DFT results

According to DFT-PBE, β-silicon carbide has a density of 3.170 g cm⁻³, an average nearest-neighbor distance of 1.896 Å, an a-axis lattice constant of 4.380 Å and a shortest Si nearest-neighbor distance of 1.896 Å. As measured, it has a density of 3.2 g/cm³ (β, powder) and a = 4.359 Å (3C cubic zincblende, powder diffraction reference card).
According to DFT (r2SCAN), monoclinic AsNb₃P₂ (C2, #5) (-0.8% biaxial strain in the (001) plane) has a V/N of 16.3 A^3/atom.
At the DFT (LDA) level, hexagonal CGeSi₂ (P6̄m2, #187) (at 2 GPa) shows a V/N of 17.9 A^3/atom.
According to PET-OMat-S (machine-learned potential), hexagonal titanium dioxide (P6₂22, #180) has a V/N of 20.2 A^3/atom. In experiments on TiO2 (P42/mnm), the volume is 10.41 Å³/atom (diffraction).